Computed values

According to vdW-DF2, pentaniobium trisilicide (Nb5Si3) [I4/mcm, No. 140] has a heat of formation of -0.4 eV atom⁻¹. Measurements on Nb5Si3 (I4/mcm) find a formation enthalpy of -516.8 kJ/mol (powder, 298 K, direct synthesis calorimetry).